Computed values

SnNi4Zr in No. 216 | r2SCAN | energy of formation -0.4 eV/atom
Sm4O4Se3 in No. 38 | HSE06 (remark: 4f levels left out) | theoretical band gap 2.1 eV; vs measured: optical gap 1.9 eV (roughly, at an unstated temperature, by diffuse reflectance)
Lu12Ta3TcO28 in C2 | r2SCAN | density 9.48 g/cm³ | energy above competing phases 13 meV/atom | cohesive energy 7.21 eV/atom
InZn2AgTe4 in No. 121 | r²SCAN+rVV10 | share of the equilibrium shape on {001} 4.1 %
normal spinel magnesium aluminate | HSE06 | theoretical least direct gap 7.22 eV
Ca7Ag16CuSe16 in Cm | r²SCANh | net moment 0.0 μB/atom
Li2GeOS2 in Cmc21 | r2SCAN | energy of formation -1.4 eV/atom
La27Ir17Si in P1, (01-1) surface | r2SCAN | surface energy 0.8 J/m2
IrCa16Si7O32 in No. 8 | r2SCAN (remark: the magnetic order is undecided) | net moment 0.0 μB/atom
Au7ZnAl2 in I4/mmm | r2SCAN | net moment 0.0 μB/atom
Mg2TiIr3 in P-3m1, (10-12) surface | r2SCAN | surface energy 2.2 J/m2
CuAu8 in I4/mmm, (301) surface, slab: large | r2SCAN | adsorption energy of H by r2SCAN -0.03 eV | adsorption energy of OOH by r2SCAN 3.951 eV | adsorption energy of H less that of OOH by r2SCAN -3.98 eV
In2Hg3Se6 in No. 146 | r²SCAN+rVV10 | shear modulus 13 GPa | Young's modulus 34 GPa
SnV5 in No. 65 | r2SCAN | density 7.06 g/cm³ | energy above competing phases 37 meV/atom | cohesive energy 4.50 eV/atom | states at Fermi level 0.92 per eV per atom
GaHg2AgS4 in No. 31 | HSE06 | theoretical band gap 1.3 eV
ilmenite MnCoO3 | r²SCAN+U | largest atomic moment 2.58 μB | magnetisation 0.00 T | lead of parallel spins over the best other order -52 meV per magnetic atom; vs measured: saturation magnetisation 0.161 T (ilmenite, 298 K)
ZrHf3C2 in No. 166 | r2SCAN | energy of formation -0.7 eV/atom
Cd2HgO3 in No. 166, gold at the mercury position | r²SCAN, against HSE06's band edges | defect's deepest level, from the nearer band edge 0.30 eV
RuGaO4 (11-1) in No. 13 | r2SCAN | surface energy 1.1 J/m2
HfGeSe in No. 129 | r2SCAN | energy of formation -1.0 eV/atom
Zn4Ag5Mg in No. 123, neutral silver monovacancy | r2SCAN | change of the net moment by a vacancy 0.00 μB
NaRh4As3 in P4/mmm | r2SCAN | volume 17 Å³/atom
CuPdTi4 (100) in No. 65 | r2SCAN | work function 3.9 eV
Sc6TeO12 in No. 148 | r2SCAN | density 4.53 g/cm³ | energy above competing phases -23 meV/atom | cohesive energy 6.52 eV/atom
cubic PbHfO3 in Pm-3m | HSE06 | theoretical least direct gap 3.50 eV | theoretical band gap with spin-orbit coupling 3.12 eV; vs measured: PbHfO3 (perovskite, Pbam): band gap 3.4 eV (optical measurement)
ZnAuMg2 in No. 11 | r2SCAN | density 7.16 g/cm³ | energy above competing phases 30 meV/atom | states at Fermi level 0.29 per eV per atom
Ga2BaSe4 in No. 66 | r²SCAN+rVV10 | volume 29 Å³/atom
C14 Co3Mo2Si (11-22) | r2SCAN | surface energy 2.7 J/m2
CrGe in P213 | r2SCAN | shear modulus 71 GPa | Young's modulus 161 GPa
Nb6NaSe8 in No. 147 | r2SCAN | net moment 0.0 μB/atom
ScNaGe2O6 in No. 15 | r2SCAN | energy of formation -2.4 eV/atom
SnHgTl2Se4 in No. 121 | r²SCAN+rVV10 | bulk modulus 31 GPa